First-principles data

[GGA-PBE] ordered Al0.75In0.25P (Amm2, #38), +0.75% axial strain in the [100] direction: lowest optical phonon frequency at Γ (imaginary shown as negative) = 67.99 1/cm, mean clamped-ion dielectric constant = 8.776
[GFN1-xTB (tight binding)] β-silicon nitride (P63/m, #176), -3% axial strain in the [1-100] direction (remark: without LO-TO splitting): highest Γ-point phonon frequency = 868 1/cm; vs measured: unstrained Si3N4 (P63/m): highest zone-centre phonon = 1047 cm⁻¹ (Raman)
[GW (G₀W₀@PBE)] ordered MoS1.75Se0.25 (Pm, #6), +2.25% axial strain in the [010] direction: calculated lowest direct band-gap energy E_dir = 1.729 eV
[LAK] W3Mn3B4 (Amm2, #38): DOS near EF (about ±0.2 eV) = 0.294 states/eV per atom, spin polarisation in the vicinity of the Fermi level = 29.31 %, max. atomic spin moment ms = 2.758 μ_B
[GGA-PBEsol] Cu2ZrP2 (P-3m1, #164), +1.6% (0001) biaxial strain, out-of-plane dimension fixed: calculated Eg = 0.00 eV
[CHGNet 0.3.0 (machine-learned potential)] Nb6CP5 (P2/m, #10), pressurized to 9 GPa: volume per atom = 14.6 Å³ per atom
[PET-OMat-S (machine-learned potential)] MgLaHg2 (Fm-3m, #225), -1% axial strain in the [110] direction: strain energy = 0.301 meV atom⁻¹, uniaxial stress (tension positive) = -0.368 GPa
[LDA (VWN)] Mn2Te3 (R-3, #148): net magnetization = 0.00 Bohr magnetons per atom
[GGA-PBEsol] InGa2Sb2As (Imm2) (remark: without LO-TO splitting): highest Γ-point phonon frequency = 248 1/cm
[GGA-PBEsol] WMo2Si6 (C222, #21), -4.5% axial strain in the [010] direction: lowest optical phonon frequency at Γ (imaginary shown as negative) = 172.4 1/cm
[GFN1-xTB (tight binding)] cubic diamond (carbon), -0.5% axial strain in the [110] direction: volume per atom = 5.5 Å³ per atom; vs measured: unstrained C (Fd-3m): volume = 5.67 Å³/atom (313 K, diffraction)
[GGA-PBEsol] molybdenum mononitride (P63/mmc, #194), +1.6% strain along [0001], no Poisson relaxation: ⟨dNN⟩ = 2.160 Å, shortest Mo–neighbor distance in the first coordination shell = 2.143 Å, maximum distance from Mo to its first-shell neighbors = 2.211 Å
[GGA-PBEsol] zinc metasilicate (Imm2, #44), +1% biaxial strain parallel to (010): me* = 0.32 m₀
[GFN1-xTB (tight binding)] CoNi3Si8 (Cmmm, #65), -1.5% axial strain in the [001] direction: strain energy = 0.547 meV atom⁻¹, uniaxial stress (tension positive) = -0.468 GPa
[rev-vdW-DF2] ordered SnS0.5SeTe0.5 (P3m1, #156): volume per atom = 26.7 Å³ per atom
[HSE] WSeTe, sheet (remark: doubtful): electron affinity (EA) = 3.85 eV
[GGA-PBEsol] Cu7Al (R-3m, #166), -0.8% biaxial strain parallel to (11-20): c-axis length = 48.77 Å, density ρ = 8.353 g/cc, ⟨dNN⟩ = 2.506 Å, shortest Cu–neighbor distance in the first coordination shell = 2.496 Å, maximum distance from Cu to its first-shell neighbors = 2.602 Å, perpendicular strain ε⊥ along the (11-20) normal = 0.827 %
[PW91] Sb4Ga3P5As2 (R3m): volume per atom = 28.5 Å³ per atom
[LDA] Mg4HfSiO8 (F-43m, #216) (remark: without LO-TO splitting): highest Γ-point phonon frequency = 863 1/cm
[GGA-PBEsol] SnPbGeSiO8 (P2, #3): lattice constant a = 4.495 Å, unit cell dimension b = 5.595 Å, c-axis length = 5.024 Å, density ρ = 7.292 g/cc, ⟨dNN⟩ = 1.888 Å, interaxial angle β in the conventional cell = 91.56 °
[GGA-PBEsol] ordered In1.5Al0.5O3 (R3, #146), applied [1-100]–[0001] shear of +1.8% (remark: doubtful): directionally averaged hole effective mass (harmonic mean) = 1.657 m₀
[PET-OMat-S (machine-learned potential)] ordered Cd0.5Zn0.5S (P-4m2, #115), -1% axial strain in the [110] direction: volume per atom = 23.0 Å³ per atom
[HSE06@PBE] ordered Mo0.5W0.5O3 (P4mm, #99): calculated Eg = 1.80 eV
[GGA-PBEsol] Al2CaS4 (Fd-3m, #227): me* = 0.49 m₀
[GGA-PBE] NaCl-type sodium bromide, -1.5% biaxial strain parallel to (111): low-frequency dielectric constant = 6.7; vs measured: unstrained NaBr (NaCl type, Fm-3m): static permittivity = 6.4 (infrared reflectivity oscillator fit)
[revTPSS] Mg4ZrSnSi2N8 (P1, #1): volume per atom = 12.4 Å³ per atom
[GGA-PBE] Sc2GaN3 (P-3m1, #164), same cell size and shape as Sc2InN3: lowest optical phonon frequency at Γ (imaginary shown as negative) = 50.48 1/cm, mean clamped-ion dielectric constant = 10.19
[PET-OMAD-S (machine-learned potential)] RbGaO2 (Fd-3m, #227), pressurized to 5 GPa: volume per atom = 17.3 Å³ per atom
[HSE06+D3(BJ)] ordered Sn0.5Ge0.5Se2, nanosheet: calculated Eg = 0.88 eV
[LDA] Sr2HfNbO6 (P4/mmm): E_f = -3.42 eV per atom
[LDA] Zr2NbRu3Si3 (Amm2, #38): volume per atom = 15.0 Å³ per atom
[r²SCAN] KBiF4 (Cmmm): E_f = -2.66 eV per atom